When the neutral point defect V<sub>Rb</sub> in RbHS (R3m) (simulation box of 36 atoms) is calculated with PBEsol, the computed largest energy gap near the Fermi level is 3.146 eV and the computed energy gap between occupied and unoccupied states is 0.000 eV.
When LiCd<sub>2</sub>InTe<sub>4</sub> (I-42m) is calculated with DD-RSH-CAM, the computed largest energy gap near the Fermi level is 2.058 eV and the computed energy gap between occupied and unoccupied states is 2.058 eV.
When the neutral point defect He<sub>i</sub> in CdAl<sub>2</sub>Te<sub>4</sub> (P-42m) (simulation box of 28 atoms) is calculated with LDA, the computed largest energy gap near the Fermi level is 1.289 eV and the computed energy gap between occupied and unoccupied states is 1.289 eV.
We ran PBE0 on P substituting for As (next to 1 Al and 3 Ga) in GaAl5As3Sb3 (P3m1) (1 in 12) and found that its computed largest energy gap near the Fermi level is 1.345 eV and its computed energy gap between occupied and unoccupied states is 1.345 eV.
When a sheet of PdGeS3 is calculated with PBEsol (remark: doubtful: this method may have relaxed the cell to another structure than the given one), the computed largest energy gap near the Fermi level is 1.632 eV and the computed energy gap between occupied and unoccupied states is 1.632 eV.
We ran HSEsol on the neutral point defect V<sub>Mo</sub> (next to 5 S and 1 Te) in a sheet of Mo<sub>3</sub>S<sub>5</sub>Te (simulation box of 27 atoms) (remark: doubtful) and found that its computed largest energy gap near the Fermi level is 0.409 eV, its computed energy gap between occupied and unoccupied states is 0.409 eV and its total spin moment per cell is 2 Bohr magnetons.
When Ge substituting for As in Al5P3AsSb (R3m) (1 in 4) is calculated with optPBE-vdW (remark: doubtful: the moment doesn't fit the electron count, so bands are partly filled on this k-mesh), the computed largest energy gap near the Fermi level is 0.362 eV and the computed energy gap between occupied and unoccupied states is 0.000 eV.
When ordered Ga<sub>0.375</sub>Al<sub>0.625</sub>As (Pmm2) is calculated with HSE06, the computed largest energy gap near the Fermi level is 2.037 eV and the computed energy gap between occupied and unoccupied states is 2.037 eV.
When the neutral point defect V<sub>O</sub> (site 1 of 2) in CoN<sub>2</sub>O<sub>2</sub>I (Pnma) (simulation box of 48 atoms) is calculated with rVV10, the computed largest energy gap near the Fermi level is 0.638 eV and the computed energy gap between occupied and unoccupied states is 0.638 eV.
When a neutral Cd vacancy (site 4 of 5) in Cd5ZnS4Se2 (Cm) (24-atom cell) is calculated with vdW-DF2 (remark: doubtful: the moment doesn't fit the electron count, so bands are partly filled on this k-mesh), the computed largest energy gap near the Fermi level is 0.863 eV and the computed energy gap between occupied and unoccupied states is 0.000 eV.
When neutral v_N in TaCaNO2 (I4/mcm) (simulation box of 40 atoms) is calculated with r2SCAN+SOC, the computed largest energy gap near the Fermi level is 1.524 eV and the computed energy gap between occupied and unoccupied states is 0.000 eV. Experimentally, undoped TaCaNO2 (perovskite, Pnma) has an optical gap of 2.4 eV (powder, from absorption onset wavelength, diffuse reflectance).
We ran optB88-vdW on chalcopyrite AgGaS<sub>2</sub> and found that its computed largest energy gap near the Fermi level is 1.234 eV and its computed energy gap between occupied and unoccupied states is 1.234 eV. Experimentally, it has a band gap of 2.76 eV (298 K).
We ran r2SCAN+rVV10 on the neutral point defect V<sub>H</sub> (site 4 of 4) in H<sub>4</sub>MnPO<sub>5</sub>F (P-1) (simulation box of 24 atoms) and found that its computed largest energy gap near the Fermi level is 1.405 eV and its computed energy gap between occupied and unoccupied states is 0.564 eV.
We ran HSE06 on Cs2Li3Br5 (C2/m) and found that its computed largest energy gap near the Fermi level is 5.552 eV and its computed energy gap between occupied and unoccupied states is 5.552 eV.
When the point defect Y<sub>Cd</sub> in wurtzite-stannite Cu<sub>2</sub>CdSiS<sub>4</sub> (1 out of 4) is calculated with HSE06 (remark: doubtful: the moment doesn't fit the electron count, so bands are partly filled on this k-mesh), the computed largest energy gap near the Fermi level is 2.347 eV, the computed energy gap between occupied and unoccupied states is 0.000 eV, the total spin moment per cell is 0.750 Bohr magnetons and the largest local magnetic moment (spin contribution) is 0.331 Bohr magnetons. Experiment gives undoped Cu2CdSiS4 (Pmn21) a band gap of 2.52 eV (powder, UV/Vis/NIR diffuse reflectance).
When Ge<sub>6</sub>S<sub>3</sub>Se<sub>2</sub>Te (Cm) is calculated with HSE06, the computed largest energy gap near the Fermi level is 0.581 eV and the computed energy gap between occupied and unoccupied states is 0.581 eV.
We ran HSE06+D3(BJ) on In4Se3S (P-6m2) and found that its computed largest energy gap near the Fermi level is 1.257 eV and its computed energy gap between occupied and unoccupied states is 1.257 eV.
When the neutral point defect Cs<sub>i</sub> in CsCaMnCl<sub>6</sub> (C2) (simulation box of 27 atoms) is calculated with HISS, the computed largest energy gap near the Fermi level is 2.535 eV, the computed energy gap between occupied and unoccupied states is 1.744 eV, the total spin moment per cell is 13 Bohr magnetons and the largest local magnetic moment (spin contribution) is 4.650 Bohr magnetons.
When a neutral Al-on-P antisite in SrAl2P2 (P63/mmc) (40-atom cell) is calculated with r2SCAN0 (remark: doubtful: the moment doesn't fit the electron count, so bands are partly filled on this k-mesh), the computed largest energy gap near the Fermi level is 0.217 eV, the computed energy gap between occupied and unoccupied states is 0.000 eV, the total spin moment per cell is 1 Bohr magnetons and the largest local magnetic moment (spin contribution) is 0.086 Bohr magnetons.
When Cd<sub>5</sub>Zn<sub>2</sub>Se<sub>7</sub> (R3m) is calculated with PBEsol+U, the computed largest energy gap near the Fermi level is 0.508 eV and the computed energy gap between occupied and unoccupied states is 0.508 eV.
When the point defect Ta<sub>Zn</sub> in InGaZnO<sub>4</sub> (R3m) (1 out of 4) is calculated with TASK, the computed largest energy gap near the Fermi level is 2.433 eV and the computed energy gap between occupied and unoccupied states is 0.000 eV. In the lab, undoped InGaZnO4 (R-3m) shows a band gap of 3.5 eV (single crystal).
We ran HSE06 on the neutral point defect V<sub>S</sub> (site 3 of 3) in ordered Mg<sub>0.5</sub>Zn<sub>0.5</sub>S<sub>0.75</sub>Se<sub>0.25</sub> (Pm) (simulation box of 32 atoms) and found that its computed largest energy gap near the Fermi level is 3.053 eV and its computed energy gap between occupied and unoccupied states is 3.053 eV.
When La<sub>2</sub>HfO<sub>5</sub> (C2/c) is calculated with BLYP, the computed largest energy gap near the Fermi level is 3.444 eV and the computed energy gap between occupied and unoccupied states is 3.444 eV.
We ran HSE06 on Sr4AuN2I (No. 166) and found that its computed largest energy gap near the Fermi level is 1.505 eV and its computed energy gap between occupied and unoccupied states is 1.505 eV.
When the point defect Ga<sub>Al</sub> (site 5 of 5) in ordered AlP<sub>0.8</sub>Sb<sub>0.2</sub> (Cm) (1 out of 25) is calculated with WC, the computed largest energy gap near the Fermi level is 0.626 eV and the computed energy gap between occupied and unoccupied states is 0.626 eV.
When Sc4In3AlN8 (Pm) is calculated with HSE06, the computed largest energy gap near the Fermi level is 2.279 eV and the computed energy gap between occupied and unoccupied states is 2.279 eV.
We ran BLYP on a neutral Na vacancy (site 1 of 2) in Na2CdMnCl6 (R3) (30-atom cell) and found that its computed largest energy gap near the Fermi level is 1.256 eV and its computed energy gap between occupied and unoccupied states is 0.000 eV.
When ordered In<sub>0.25</sub>Ga<sub>0.75</sub>N (Pmm2) is calculated with optB88-vdW, the computed largest energy gap near the Fermi level is 0.989 eV and the computed energy gap between occupied and unoccupied states is 0.989 eV. Experimentally, In0.25Ga0.75N (alloy, wurtzite, P63mc) has a band gap of 2.71 eV (film, spectroscopic ellipsometry).
When N substituting for O (2-fold site) in BiO2 (Pnna) (1 in 32) is calculated with PBEsol, the computed largest energy gap near the Fermi level is 0.502 eV and the computed energy gap between occupied and unoccupied states is 0.502 eV. Experimentally, undoped BiO2 (C2/c) has an optical gap of 2.0 eV (at an unstated temperature).
We ran DD-r2SCANH on Te substituting for Se in CdZn3S3Se (Pmm2) (1 in 4) and found that its computed largest energy gap near the Fermi level is 2.775 eV and its computed energy gap between occupied and unoccupied states is 2.775 eV.
We ran TPSSh on the point defect Se<sub>O</sub> (6-fold site) in BaLa<sub>2</sub>PdO<sub>5</sub> (P4/mbm) (1 out of 20) and found that its computed largest energy gap near the Fermi level is 3.120 eV and its computed energy gap between occupied and unoccupied states is 3.120 eV.
We ran HISS on the neutral point defect V<sub>Zn</sub> in a sheet of SnZnSeTe (simulation box of 36 atoms) and found that its computed largest energy gap near the Fermi level is 1.465 eV.